Computed values

crystal; space group; system; functional; remark; result; measured
wurtzite Al0.75Sc0.25N with Y on 16.7% of the cation sites; -; (0001) film at +1% biaxial strain, one quasi-random Al28Sc12Y8N48 cell; DFT-r2SCAN; not checked against measurements; "a lattice parameter 3.388 Å; lattice parameter c 5.012 Å"; -
AlN, layered hexagonal, buckling suppressed by constraint, Gd dopant on 8.33% of cation sites; -; on a wurtzite-phase (0001) template at +1% epitaxial strain, single quasirandom Al44Gd4N48 supercell; DFT-PBEsol; not checked against measurements; "a lattice parameter 3.208 Å; lattice parameter c 4.484 Å"; -
AlN (wurtzite), Ca content 4.17% and Sn content 4.17% of cation sites; -; zero pressure, one Al44Ca2Sn2N48 SQS; DFT (LDA); not checked against measurements; "a lattice parameter 3.130 Å; lattice parameter c 4.998 Å"; -
polar o-ZrO2 co-doped with cation-site La (3.12%) and anion-site F (1.56%); -; zero pressure, one Zr31LaO63F SQS; DFT (LDA); not checked against measurements; "a lattice parameter 5.228 Å; unit-cell edge b 5.038 Å; lattice parameter c 5.054 Å"; -
polar orthorhombic (Pca21) ZrO2 with Mg on 3.12% of the cation sites and compensating vacancies on 1.56% of the O sites; -; (111) film at -3% biaxial strain, one quasi-random Zr31MgO63 cell; r²SCAN+rVV10; not checked against measurements; "a lattice parameter 5.194 Å; unit-cell edge b 5.017 Å; lattice parameter c 5.046 Å"; -
GaN in the NaCl (B1) structure containing 8.33% calcium and 8.33% zirconium on the metal sites; -; zero pressure, one Ga40Ca4Zr4N48 SQS; DFT-r2SCAN; not checked against measurements; a lattice parameter 4.415 Å; -
YNiSi; Pnma; axes b < a < c; DFT-r2SCAN; -; "unit-cell parameter a 6.875 Å; unit-cell edge length b 4.143 Å; c 7.146 Å"; a = 6.865, b = 4.154, c = 7.201 Å (Guinier powder X-ray diffraction, on the paper's own axes)
ScCo2Si2; I4/mmm; -; DFT-r2SCAN; -; "unit-cell parameter a 3.746 Å; c 9.540 Å"; -